DFT results

crystal  symmetry  system  observed  functional  result
orthorhombic V2HfThO9  Cmc21  -  -  r2SCAN+U  crystal density 5.17 g/cm3; signed distance to the hull of all other phases (positive above) 39 meV atom⁻¹
tetragonal MoV2Si  P42/mmc  spin-orbit: if heavy  -  r2SCAN  Allen-Dynes logarithmic average frequency ωln (r2SCAN, any SOC correction included) 27.6 meV; intrinsic London penetration depth from r²SCAN, with any correction for spin-orbit coupling 99 nm; ξ0 (clean limit, r2SCAN + any SOC correction) 369 nm; r2SCAN λ⟨ω²⟩ with spin-orbit correction where applied 358 meV²
perovskite-type cadmium metagermanate  -  -  -  r2SCAN  ΔHf -1.56 eV atom⁻¹
orthorhombic MgBa4Ge2N6  Fddd  -  -  r2SCAN with the gap of HSE06, with independent particles  film extinction coefficient at 193 nm 1.28; refractive index n of the film at 193 nm 2.21
tetragonal Be6SiO8  I-42m  -  -  r2SCAN, Reuss's bound at 300 K  bulk modulus in the Reuss approximation at T = 300 K from the r2SCAN meta-GGA 185.4 GPa
Fe-langasite NbFe3Sr3Si2O14  -  -  -  harmonic phonons in HSE06 (as a correction to r2SCAN's, with PBEsol+U's Born charges)  HSE06 rms displacement of Sr along one axis at 298 K 0.098 Å; strontium phonon band centre (HSE06 hybrid functional) 124 1/cm
trigonal ScTe2  P-3m1  -  -  r2SCAN+D4  crystal density 5.45 g/cm3; signed distance to the hull of all other phases (positive above) 163 meV atom⁻¹; total DOS at the Fermi energy 0.60 per eV per atom
tetragonal Al2Be2CSe3  P-4m2  -  -  r2SCAN  atomic volume 16.8 Å3/atom
α-TeO2  P41212  -  volume 14.66 Å³/atom (diffraction)  HSE06  atomic volume 15.4 Å3/atom
tetragonal InMgN2  I-42d  -  -  r2SCAN+rVV10  Drude plasma frequency for E ∥ a 2.65 eV; ωp (E ∥ b) 2.65 eV; ħω_p,c 2.43 eV; ħω_p (largest principal component) 2.65 eV
monoclinic Cu7Ba5K7O12  Cm  temperature: 450  -  Boltzmann equation in the hybrid HSE06  average lattice thermal conductivity at 450 K from the Boltzmann transport equation (HSE06) 1.01 W/m·K; LTC in the most thermally resistive direction at 450 K from the phonon Boltzmann equation at the HSE06 level 0.94 W/m·K; ratio of maximum to minimum directional lattice thermal conductivity at 450 K from the Boltzmann transport equation with HSE06 1.16; HSE06 mean relative line width of the phonon modes at 450 K from the Peierls-Boltzmann equation 7.34 %; wave-like tunneling fraction of κL at 450 K from the Boltzmann transport equation with HSE06 37.23 %
monoclinic IrFeGd2B4  P21/m  (10-1)-oriented surface  -  r2SCAN+rVV10  E_surf 2.06 J/m2
orthorhombic ScNi2YO7  Imma  -  -  r2SCAN+U  theoretical direct gap Eg^dir 1.08 eV
rhombohedral Zr7Sc20N26  R3m  -  -  r2SCAN  atomic volume 11.8 Å3/atom
LuHfN2  P4/mmm  no spin  -  r2SCAN  atomic volume 12.3 Å3/atom
orthorhombic HgSe (mercury(II) selenide)  Pnma  -  -  r2SCAN+rVV10  magnetic moment per atom 0.00 μB per atom
beta′-MoO3  P21/c  gap: HSE06, wavelength: 238, period: 96, width: 29, height: 144  -  r2SCAN+U with the gap of HSE06, with independent particles  refractive index n of the film at 238 nm 2.86; film extinction coefficient at 238 nm 1.70
rhombohedral Sc3S2Cl2  R-3m  -  -  r2SCAN  ΔHf -2.17 eV atom⁻¹
Hg9Sc2Ge4F24  P-1  wavelength: 633, thickness: 10  -  r2SCAN+D4  minimum plasma energy over polarizations 0.00 eV; ratio of the second-largest to the largest principal plasma energy 1; transparency bandwidth above the lowest plasmon energy 2.89 eV; R at 633 nm 53 %; plasmonic quality factor −ε1/ε2 at 633 nm 1.49; L* value 79
monoclinic BiFeO3 (bismuth iron oxide)  Cm  -  -  r2SCAN+U  modulus of rigidity 44 GPa; Young's modulus 111 GPa
tetragonal IrOsZr2Sb2  P-4m2  -  -  r2SCAN  ΔHf -0.79 eV atom⁻¹
monoclinic Be2GeO4  P21/c  -  -  r2SCAN  atomic volume 9.4 Å3/atom
tetragonal CuAgB2Se4  I-4  temperature: 900, bands: hse06, carriers: holes, doping: 19  -  strained cells' levels (r2SCAN, without spin-orbit coupling)  hole deformation potential 1.5 eV
trigonal Ga3AsSe2  P3m1  -  -  r2SCAN+rVV10  bulk elastic modulus 38 GPa